Simulation summary

| Formula | Space group | System | Theory | Remark | Result | experiment |
|---|---|---|---|---|---|---|
| AlPtSr₂ | R3m | -1.2% biaxial strain parallel to (0001) | r²SCAN | - | unit-cell parameter a 4.283 Å; lattice constant c 25.35 Å; density ρ 4.914 g/cm^3; average nearest-neighbor distance 2.898 Å; shortest bond length from Al to its first coordination sphere 2.473 Å; distance from Al to its farthest first-shell neighbor 2.473 Å | - |
| ordered Hf₁.₅Ti₀.₅Cu₃ | Amm2 | - | PET-OMat-S (machine-learned potential) | without LO-TO splitting | highest Γ-point phonon frequency 220 cm^-1 | - |
| h-BN | P63/mmc | -2.4% uniaxial strain along [1-100] | r2SCAN+rVV10 | - | mean atomic volume 9 Å³ per atom | unstrained BN (P63/mmc): volume 9.04 Å³/atom (diffraction) |
| In2Al4As3P3 | P3m1 | - | r2SCANh | - | calculated bandgap energy 1.6 eV | - |
| VO2 | C2/m | - | PBEsol+SOC | - | net spin moment 0.3 μ_B/atom | - |
| Pt | - | - | GGA-PBEsol | - | density ρ 21.63 g/cm^3; average nearest-neighbor distance 2.767 Å; unit-cell parameter a 3.913 Å; mean Pt-site bond distance (CN = 12) 2.767 Å | density 21.4 g/cm³ (fcc, 293 K), a = 3.924 Å (cubic) |
| InMoMg₂O₆ | R3 | - | HSE | - | calculated bandgap energy 0.0 eV | - |
| LuHO₂ | P2₁/m | - | MACE-MPA-0 (machine-learned potential) | - | mean atomic volume 10 Å³ per atom | - |